We ran GGA-PBEsol on B27-TiB ((001) biaxial strain, ε = +2%) and found that its longest Ti bond length in the first coordination shell is 2.512 angstrom and its perpendicular strain ε$_{⊥}$ along the (001) normal is -0.762 %.
We ran GGA-PBEsol on NaBi2 (Fd-3m) and found that its compression modulus is 37 GPa.
When Mn1 S2 (Pa-3) is measured, the ordered moment is 5 μB (for Mn, 4.2 K). When Mn1 S2 (#227) (FM ordering) is calculated with r²SCAN+rVV10, the near-Fermi-level density of states (DOS, window half-width ≈ 0.4 eV) is 0.171 states/eV per atom, the spin polarization near E$_{F}$ is 13.83 % and the largest single-site spin moment (m$_{max}$) is 3.048 μ_B.
We ran HSE06@PBE on Al2 Lu1 O6 Y1 (#123) and found that its theoretical band gap is 4.79 eV.
We ran PET-OMat-S (machine-learned potential) on 21R-SiC (R3m) (+1.6% biaxial strain in the (10-10) plane) and found that its strain energy per atom is 8.509 meV/atom and its average in-plane stress (tensile positive) is 7.908 GPa.
We ran GLLB-SC on Hf1 S2 Se2 Zr1 (#156) ((0001) biaxial strain, ε = -1.2%) and found that its direction-averaged hole mass m$_{h}$ (harmonic mean) is 0.326 mₑ.
As measured, unstrained WC (P-6m2) has a C33 of 972 GPa (single crystal), a C44 of 328 GPa (single crystal, ultrasonic pulse-echo), a longitudinal speed of sound of 7060 m/s (ceramic, hot-pressed armor-grade), a transverse speed of sound of 4.4 km/s (ceramic, 98.5% dense, sound velocity measurement) and a Debye temperature of 621 K (calorimetric, per gram-atom basis, average or preferred value, low-temperature heat capacity). As measured, unstrained WC (hexagonal, P-6m2) has a Poisson's ratio of 0.22. We ran GGA-PBEsol on hexagonal WC (P-6m2) (on the lattice of WN) and found that its C33 is 974.5 GPa, its C44 is 338.1 GPa, its ν (Hill average) is 0.214, its aggregate compressional wave velocity V$_{P}$ is 7.358 km/s, its aggregate shear-wave velocity V$_{S}$ is 4.436 km/s and its Debye temperature from elastic wave velocities is 675.6 K.
When Hg1 Sn1 Zn2 (#216) is calculated with GGA-PBEsol, the theoretical density is 9.245 g/cm³, the average distance from each atom to its closest neighbor is 2.972 angstrom, the a-axis length is 6.864 angstrom and the ⟨d$_{NN}$⟩ (Sn site, 8-fold coordination) is 2.972 angstrom.
When TeSiO4 (Cmmm) is calculated with GGA-PBEsol (remark: without LO-TO splitting), the top zone-centre optical mode is 753 1/cm.
We ran GGA-PBEsol on Co2 Cu1 Ru1 (#44) (uniaxially strained by -4.5% along [010], zero transverse strain) and found that its magnetic moment is 0.62 μB per atom.
We ran GFN1-xTB (tight binding) on As4 In5 P1 (#160) (remark: without LO-TO splitting) and found that its top zone-centre optical mode is 337 1/cm.
When Ga3P2Sb (P3m1) is calculated with DFT-LDA, the mean atomic volume is 22.3 A^3/atom.
We ran B3PW91 on Ge2 Si1 Sn1 (#122) (+1% [001] uniaxial strain) and found that its theoretical band gap is 1.06 eV.
When Fe2 Ni3 Pd2 Pt1 (#25) (in the Fe$_{2}$CoPd$_{2}$Ni$_{3}$ lattice) is calculated with DFT-LDA, the near-Fermi-level density of states (DOS, window half-width ≈ 0.2 eV) is 0.811 states/eV per atom, the spin polarization near E$_{F}$ is -62.01 % and the largest single-site spin moment (m$_{max}$) is 3.082 μ_B.
When Co6 Fe1 Ru1 Si8 (#146) is calculated with SevenNet-l3i5 (machine-learned potential), the formation energy from the elements is -0.59 eV atom⁻¹.
We ran GGA-PBEsol on Sc3Al2InN6 (C2/m) (on the lattice of Sc3Al2GaN6) and found that its average distance from each atom to its closest neighbor is 2.077 angstrom and its ⟨d$_{NN}$⟩ (In site, 6-fold coordination) is 2.250 angstrom.
When N2 Ta1 V1 (#187) (at 6 gigapascals) is calculated with r²SCAN, the a-axis length is 2.840 angstrom, the lattice constant c is 5.499 angstrom, the theoretical density is 11.24 g/cm³, the average distance from each atom to its closest neighbor is 2.115 angstrom, the shortest N nearest-neighbour distance is 2.090 angstrom and the longest N bond length in the first coordination shell is 2.191 angstrom.
When Mg2 S1 Se1 (#166) is calculated with GGA-PBEsol, the compression modulus is 72 GPa.
We ran PET-OMAD-S+D3(BJ) (machine-learned potential) on Hg2 S1 Se1 (#156) and found that its lowest optical-branch frequency at the BZ center (negative for an imaginary mode) is 10.59 1/cm.
When HgTe (P3221) (+0.75% biaxial strain in the (0001) plane) is calculated with GGA-PBEsol, the lowest optical-branch frequency at the BZ center (negative for an imaginary mode) is 21.54 1/cm.
Measurements on unstrained TiO2 (anatase, I41/amd) find an electron mass of 1 m_e (single crystal). We ran vdW-DF-cx on TiO$_{2}$-II (#60) ((010) biaxial strain, ε = -1.5%) and found that its electron effective mass m* is 2.09 mₑ.
When beta-NiMn ((001) biaxial strain, ε = +1%) is calculated with PET-OMat-S (machine-learned potential) (remark: without LO-TO splitting), the top zone-centre optical mode is 241 1/cm.
When Na1 Sb1 (P21/c) is measured, the formation enthalpy is -66.2 kJ/mol (at 298 K). We ran MS2 on Na1 Sb1 (#14) (remark: doubtful: it includes the strain energy of another functional's geometry) and found that its formation energy from the elements is -0.34 eV atom⁻¹.
We ran DFT-LDA on Mo1 S6 W1 (#123) (remark: doubtful) and found that its near-Fermi-level density of states (DOS, window half-width ≈ 0.2 eV) is 0.602 states/eV per atom.